zinc-blende SiGe [F-43m], migration of the Ag interstitial, an ordered alloy, path: the lowest for long-range travel, charge +1 by r²SCAN (remark: not checked against measurements) -> lowest principal value of the saddle's elastic dipole less the ground state's orientation average (positive if it expands the crystal) -1.4 eV, middle principal value of the saddle's elastic dipole less the ground state's orientation average (positive if it expands the crystal) 3.4 eV, highest principal value of the saddle's elastic dipole less the ground state's orientation average (positive if it expands the crystal) 3.4 eV
gaseous RhHCl⁻, anion of: chlorohydridorhodium by ωB97M-V//ωB97X-D3(BJ) -> ground-state spin multiplicity 3
the C11b MoSi2(110) / 2.8 Cl atoms per nm² / C11b MoSi2(110) junction, listed from the bottom up, close-packed rows parallel by r²SCAN (remark: this method missed its lab check; an idealized interface; the parted faces rebuild; it has moments that may be an artifact) -> work of separation (at the weakest cut) 2.53 J/m²
the gas-phase reaction InMe2(O2CH) → InMe2 + O2CH by ωB97M(2)//PBE0-D3(BJ) (remark: not checked against measurements) -> bond dissociation enthalpy at 298 K 460.4 kJ/mol
nickel monoaluminide [Pm-3m], random substitution of nickel by aluminum, 24% of Ni sites, equivalent to 11.8 per 100 total lattice sites by PBEsol (remark: a cell changed shape, which a film might not allow) -> shortest distance from Ni to the nearest Ni 2.60 Å, shortest distance from Ni to the nearest Al 2.35 Å, shortest distance from Al to the nearest Al 2.52 Å
CCHC* → CHC* + C* on O-precovered Rh(111) (13.9 O/nm²), slab cell with a surface area of 1.01 nm² by rev-vdW-DF2 (remark: this method missed its lab check on clean surfaces' barriers; an adsorbed atom has sunk below the surface; the saddle has no imaginary mode on a rigid slab; the surface itself rearranges; the layer rearranges into a higher form than its reference, and a lower one may exist; the barrier may be too low, as DFT didn't follow the whole path) -> reverse activation barrier from the separately adsorbed products 2.35 eV
the aqueous oxidation of the Si-H bond of Si(OSiH3)(SiH3)2-H (a cluster model of silicon's native oxide) by peracetic acid, 3 further explicit waters, etchant at 1 mol/L, an alternative to the lowest path found, one-step oxidation by ωB97M-V/SMD//B3LYP-D4 (remark: this method missed its lab check; probably too high, as this functional overestimates saddles with a long O-O bond) -> Gibbs energy barrier at 25 °C (largest rise from the reactants or any minimum reached first) 139.3 kJ/mol
bixbyite indium oxide, Mn_In, charge 0, spin 2, on the In site with 6 O at a mean 2.19 Å, about C2 symmetry, nucleus: In with 6 O at 2.14 to 2.25 Å, 3.39 Å from the atom with the most spin, mean of 2 alike by PBEsol on HSE06 geometries (remark: the isotropic part lacks core polarization) -> isotropic ¹¹⁵In hyperfine coupling a 27.2 MHz, axial ¹¹⁵In hyperfine coupling b (A∥ = a + 2b) 0.54 MHz
β-Si3N4(0001) passivated by 6.0 NH2 and 6.0 NH per nm², etch step (*N)2(*NH)Si(NH2) + H2O(g) → (*N)(*NH)Si(NH2)(OH) + *NH (H2O breaking the Si-N back bond (to *N)), 1.50 nm² slab cell by transition-state theory on HSE06-D3(BJ)//r2SCAN+rVV10 (remark: r2SCAN+rVV10 missed its lab check on barriers; the saddle may be that of another motion) -> log10 of the rate of crossing the barrier in s⁻¹ (from the gas at 1 Torr, per free site, 25 °C) -31.5, log10 of the rate of crossing the barrier in s⁻¹ (from the gas at 1 Torr, per free site, 250 °C) -17.5, log10 of the rate of crossing the barrier in s⁻¹ (from the gas at 1 Torr, per free site, 600 °C) -10.0, log10 of the rate constant of crossing the barrier in s⁻¹ (from the adsorbed state, 25 °C) -27.6, log10 of the rate constant of crossing the barrier in s⁻¹ (from the adsorbed state, 250 °C) -11.0, log10 of the rate constant of crossing the barrier in s⁻¹ (from the adsorbed state, 600 °C) -2.1
a-InGaZnO (In:Ga:Zn = 1:3:2), O vacancy holding one H (charge 0; as H on metal; the missing O was bonded to 2 Ga and 1 Zn; nearest metals Ga at 1.7 Å, Ga at 1.8 Å, Zn at 2.0 Å, Ga at 3.5 Å and Zn at 3.6 Å) by LAK on r2SCAN geometries (remark: not checked against measurements; a learned potential made the glass; this form is never the stable one in HSE06) -> standard deviation of the whole ESR pattern from In, Ga and H hyperfine splittings 121.6 mT, standard deviation of the whole ESR pattern from In, Ga and H hyperfine splittings (without the nucleus that adds most) 9.3 mT, participation ratio of the spin (as a share of a cell of about 170 atoms) 0.027
SrTiO3 perovskite, (111) film at -1% biaxial strain, space group P1, pseudocubic axes a ≤ b ≤ c, single domain at 0 K and fixed strain by PBEsol (remark: the same calculation in r2SCAN+rVV10 missed its lab check; a very soft mode makes the permittivity uncertain normal to the film; functionals disagree over twofold along one direction; functionals disagree on whether it's polar; the soft mode is very sensitive to the pseudopotentials; the cell is polar, so this may be a frozen ferroelectric's response; its symmetry isn't settled; omits the quantum motion that keeps real SrTiO3 non-polar) -> lowest principal static permittivity 438, middle principal static permittivity 530, highest principal static permittivity 1010
hydrogen in-diffusion at Pt(111), 2.1 × 10¹⁴ H atoms/cm², from the preferred adsorption site to the preferred site up to 2.15 Å below the surface, tunneling not included by BEEF-vdW + harmonic transition-state theory on rescaled rev-vdW-DF2 geometries and vibrations -> log10 of the rate constant in s⁻¹ (200 °C) 4.8, log10 of the rate constant in s⁻¹ (300 °C) 6.3, log10 of the rate constant in s⁻¹ (400 °C) 7.3
bare monoclinic HfO2(001), ordered monolayer of the thiol C18H38S (R-SH → RS* + H*, R = octadecyl, H* on a surface anion) by rev-vdW-DF2 (remark: not checked against measurements; a small difference, which magnifies errors; at one density or more, includes a rearrangement of the surface) -> reaction energy per added molecule (on going from 2.53 to 3.79 per nm², negative if favourable) -3.1 eV
gas-phase reaction Zr(NCO)(NMe2)3 → Zr(NMe2)3 + NCO by ωB97M-V//PBE0-D3(BJ) (remark: not checked against measurements) -> bond dissociation enthalpy at 298 K 528.3 kJ/mol, Gibbs energy of reaction at 298 K and 1 bar 479 kJ/mol, Gibbs energy of reaction at 500 K and 1 bar 444 kJ/mol, Gibbs energy of reaction at 700 K and 1 bar 409 kJ/mol
the aqueous cleavage of the Si-Si bond of Si(OSiH3)3-SiH3 (a cluster model of silicon under its native oxide) by OH⁻, 3 further explicit waters, etchant at 1 mol/L, associative path by PBE0-D3(BJ)/SMD//B3LYP-D4 (remark: this method missed its lab check; in ωB97M-V/SMD it lies below a neighboring minimum, so is no barrier from that side) -> Gibbs energy of the third transition state relative to the separated reactants (H transfer, 25 °C) -10.4 kJ/mol
a-SiO2 (4.1 OH/nm²), reaction O-H* + HfCl4 → O-HfCl3* + HCl at a full inhibitor layer of 2,2,6,6-tetramethyl-3,5-heptanedione (enol) (bound by Hthd + OH* → C11H19O2* + H2O; 1.4 per nm²), less one molecule per cell,, in-plane cell area 1.45 nm² by r2SCAN+rVV10 (remark: one patch of a glass that a learned potential made; the slab has a lower form) -> reacting H-Cl distance at the transition state 1.40 Å, reacting Hf-O distance at the transition state 2.04 Å, reacting O-H distance at the transition state 1.43 Å, reacting Hf-Cl distance at the transition state 2.85 Å
CHC(C)C(CH3)CO(a) → CCC(CH3)CO(a) + CH(a) on the ruthenium (10-15) surface by RPBE//rev-vdW-DF2 (remark: not checked against measurements) -> reaction energy (each species adsorbed separately) 0.00 eV
cubic scandium oxide [Ia-3], Mo_Sc, substitutional site 8a, coordination number 6 with O ligands, mean bond length at the site 2.12 Å by DD-RSH-CAM -> zero phonon line (hole capture at charge 0) 3.83 eV, relaxation energy (hole capture at charge 0) 1.14 eV, mean phonon energy (hole capture at charge 0) 76 meV, lower bound on the Huang Rhys factor (hole capture at charge 0) 15.0, classical barrier to nonradiative capture (hole capture at charge 0) 1.59 eV, emission peak if radiative (hole capture at charge 0) 2.69 eV
Li-Rh-Al compound LiRhAl2 [Fm-3m] by r²SCAN -> lattice constant a 5.995 Å [observed: a = 5.977 Å (diffraction)]
bare Mo(110) surface, surface Mo atom (bonded to H and 10 Mo, and to Si of the adsorbate; level with the adsorbate-free surface's top heavy atom; one of 2 alike) beside the adsorbed product of the step SiH2Cl2 → SiH2Cl* + Cl*, adsorbed at an areal density of 0.89/nm² by r2SCAN ΔSCF on r2SCAN+rVV10 geometries (remark: its lab check passed, but had no case like this; the product may have lower forms) -> core-level Mo 3d5/2 binding energy (from the Fermi level, calibrated to one measured line) 227.68 eV, core-level Mo 3d5/2 binding-energy shift (relative to the substrate's own line) -0.21 eV, initial-state part of the Mo 3d5/2 shift (relative to the substrate's own line) -0.18 eV, final-state (screening) part of the Mo 3d5/2 shift (relative to the substrate's own line) -0.03 eV
pristine W(100), one impact of a neutral 25 eV He atom, normally incident, aimed 1.27 Å from a top-layer W atom and 1.01 Å from one 1.5 Å deep, substrate temperature 0 K, depths relative to the highest substrate atom, negative above it by r2SCAN molecular dynamics (remark: one trajectory, not a mean) -> kinetic energy of the slab (at 12.4 fs) 0.18 eV, kinetic energy of the slab (at 13.7 fs) 0.74 eV, kinetic energy of the slab (at 19 fs) 3.08 eV, kinetic energy of the slab (at 23.5 fs) 3.39 eV, kinetic energy of the slab (at 27.6 fs) 3.18 eV, kinetic energy of the slab (at 31.7 fs) 2.90 eV
2-atom Ag cluster on the TiN(111) surface terminated with a monolayer of F substituting for the next N layer, adsorption only, no surface reaction by r2SCAN+rVV10 (remark: this method missed its lab check; an idealized termination) -> energy of the heaped or upright form less the flat-lying form 0.01 eV
Sc-doped rocksalt AlN with 50% of the cation sites substituted, zero pressure, one Al24Sc24N48 SQS by r2SCAN+rVV10 (remark: this method missed its lab check) -> energy relative to the wurtzite phase -5.9 meV per formula unit
[Fe(C3H4N2)(H2O)5]²⁺ in aqueous solution, octahedral, quintet, ligand bound by 1 ring N, protonated at ring N; ligand, in any protonation state: pyrazole by ωB97M-V/SMD//B3LYP-D4 with no outer waters -> Wiberg bond order from Fe to the ligand's ring N 0.22, lowest Wiberg bond order from Fe to water 0.12, highest Wiberg bond order from Fe to water 0.16
zinc blende GaN co-doped with 12.5% Mg and 12.5% Ti on the cation sites, zero pressure, one Ga36Mg6Ti6N48 SQS by HSE06 on r2SCAN+rVV10 geometries (remark: this method missed its lab check) -> theoretical band gap (counting any defect levels) 3.2 eV
an isolated pair of neutral Be and Cs atoms, lowest electronic state found, relative to the separate atoms by scalar-relativistic ωB97M-V (remark: not checked against measurements) -> interaction energy (0.4 Å apart) 906.4 eV, interaction energy (0.45 Å apart) 680.8 eV, interaction energy (0.5 Å apart) 519.4 eV, interaction energy (0.6 Å apart) 311.0 eV, interaction energy (0.7 Å apart) 194.1 eV, interaction energy (0.8 Å apart) 127.5 eV
vacant O site near the junction of Al2O3 with the (001) surface of Si, 1.4 Å into the amorphous Al2O3 from interface 1, the upper (001) face of Si against Al2O3, total charge +1, reaction: H in the O vacancy → the vacancy + H on a nearby anion by HSE06 + transition-state theory with a kT/h prefactor (remark: one path at one site in one model; not checked against measurements) -> log10 of the zero-point-corrected forward rate per second (at 125 °C) -18.9, log10 of the zero-point-corrected forward rate per second (at 400 °C) -5.7
a-InGaZnO (In:Ga:Zn = 3:2:1), O atom (neighbours Zn at 1.99 Å (which has 4 O), In at 2.16 Å (5 O), In at 2.17 Å (6 O), In at 2.46 Å (3 O); 2.4 Å from the defect) at an O vacancy (charge 0; the missing O was bonded to 3 In and 1 Ga; nearest metals In at 1.4 Å, Ga at 2.1 Å, In at 2.3 Å, In at 2.6 Å and Zn at 3.3 Å) by r²SCAN (remark: such values missed their lab check; a learned potential made the glass; it may ionize in a larger cell; the sign means little, as η is near 1) -> quadrupole coupling C_Q of ¹⁷O -2.19 MHz, field-gradient asymmetry η 0.97
magnesium aluminate spinel, Mo_Al by HSE06 (remark: less sure for a partly filled d or f shell; the host's gap may be too narrow) -> transition level above valence band (0/-1) 6.43 eV, transition level below conduction band (0/-1) 0.75 eV
a-Ta2O5 (4.7 OH/nm²), reaction Ru(tmm)(CO)3 → Ru(tmm)(CO)2* + CO (Ru(tmm)(CO)3 = tricarbonyl(trimethylenemethane)ruthenium) at a full inhibitor layer of acetylacetone (enol) (bound by Hacac + OH* → C5H7O2* + H2O; 3.1 per nm²), in-plane cell area 1.27 nm² by r2SCAN+rVV10 (remark: not checked against measurements; one patch of a glass that a learned potential made; the slab has a lower form) -> reaction energy (from the separated reactants to the adsorbed products) 0.79 eV, reaction energy (from the separated reactants to the separated products) 0.87 eV
nickel monosilicide [Pnma], migration of the W interstitial, lattice parameters b < a < c by r²SCAN -> Bader charge of W (in the lowest state) 0.15 e, magnetic moment of W (in the lowest state) 0.0 μB, relaxation volume (in the lowest state) 20.7 Å³, shortest W-Si distance (in the lowest state) 2.39 Å, shortest W-Ni distance (in the lowest state) 2.73 Å
rearranged fluorinated wurtzite ZnO(10-10) with surface F, after HF adsorption to a coverage of 3.0 nm⁻², 1.34 nm² slab cell by HSE06//r2SCAN+rVV10 (remark: a rebuilt layer, which a real surface needn't reach) -> shift of the vacuum level from the unmodified surface (against the potential deep in the slab) -0.54 eV